Computed values

## Sn2CGe (P-4m2)
SevenNet-l3i5 (machine-learned potential) results
isotropic shear modulus μ (Hill approximation): 14.74 GPa
modulus of elasticity (Hill average): 41.38 GPa
C11: 81.01 GPa
C12: 65.11 GPa
C13: 63.47 GPa
C33: 103.8 GPa

## Mg2ZrSnO6 (Fm-3m)
PBEsol results
lowest ω_opt(Γ) (< 0 if imaginary): -304.5 cm-1
signed birefringence (n_ε − n_ω): 0.000

## CdZrO3 (R3c)
PBEsol results
volume: 12.9 Å³ per atom

## TaWSe8 (P422)
r2SCAN results
volume: 22.6 Å³ per atom

## L12 Pt3Zn
BLYP results
bulk modulus B_0: 182 GPa

## SnSiO3 (P2/c)
r2SCAN results
density: 4.854 g/cc
average nearest-neighbor distance: 1.732 angstrom
a: 5.339 angstrom
b lattice parameter: 4.773 angstrom
unit cell dimension c: 5.379 angstrom
lattice angle β of the conventional cell: 103.5 degrees

## Li3Cd2VO6 (C2/m)
r2SCAN results
total magnetic moment per atom: 0.00 μB per atom

## NbCrN (P4/nmm), under biaxial strain of +2.4% in the (001) plane, other dimensions fixed
PBE results
N(E) within ~0.2 eV of E_F: 0.446 states/eV per atom
strain energy: 28.22 meV/atom
mean in-plane stress σ_∥ (positive = tensile): 15.98 GPa

## alpha-NaAlO2 (R-3m), +0.5% uniaxial strain along [1-100]
PBE0@PBE results
computed energy gap: 7.15 eV

## AlTaO4 (P-421m)
PBEsol results
a: 4.714 angstrom
unit cell dimension c: 5.724 angstrom
density: 7.098 g/cc
average nearest-neighbor distance: 1.891 angstrom
experimental value: AlTaO4 (alumotantite, Pbcn): density = 7.47 g/cm³

## WMoO6 (P21)
r2SCAN results
a: 3.936 angstrom
b lattice parameter: 7.586 angstrom
unit cell dimension c: 7.362 angstrom
density: 5.677 g/cc
average nearest-neighbor distance: 1.780 angstrom
lattice angle β of the conventional cell: 90.02 degrees

## wurtzite InN (P63mc), 3 GPa
PET-OMat-S (machine-learned potential) results
volume: 15.7 Å³ per atom
experimental value: InN (P63mc) at ambient pressure: volume = 15.39 Å³/atom (diffraction)